Formula; Symmetry; Case; Functional; Remark; Cell volume per atom [Å^3/atom]; measured
GeSnO4; P-42_1m, #113; -; rigid-ion Morse (force field); -; 10.6; -
germanium(IV) selenide; Ibam, #72; -; PET-MAD-S 1.6+D3(BJ) (machine-learned potential); -; 29.1; -
PtMn; P4/mmm; -1% biaxial strain in the (110) plane; optB88-vdW; not the ground state; 14.9; unstrained PtMn (P4/mmm): volume = 13.79 Å³/atom (diffraction)
SnSi3O8; P2/m, #10; -; r2SCAN meta-GGA; -; 8.8; -
Cu2In5; I4/mmm; at 2 GPa; DFT (PBE); -; 21.2; -
LuScSi2Se7; C2; at 8 GPa; TPSS; -; 22.5; -
coesite (silicon(IV) oxide); -; -; DFT (PBEsol); -; 11.6; volume = 11.38 Å³/atom (diffraction)
Ba4P2FCl; C2/m, #12; +0.5% (010) biaxial strain; PBE+D4; -; 33.2; -
CdHgTe2; Pmc2_1, #26; [100] axis strained uniaxially by +2.4%; Stillinger-Weber (force field); -; 34.1; -
YScB2S6; R-3, #148; -; revTPSS; -; 20.6; -
scandium orthoniobate; P2_1/c, #14; -; DFT (PBEsol); -; 10.8; -
anatase titanium(IV) oxide; I4_1/amd, #141; +1.6% (100) biaxial strain; r2SCAN meta-GGA; -; 11.7; unstrained TiO2 (I41/amd): volume = 11.17 Å³/atom (diffraction)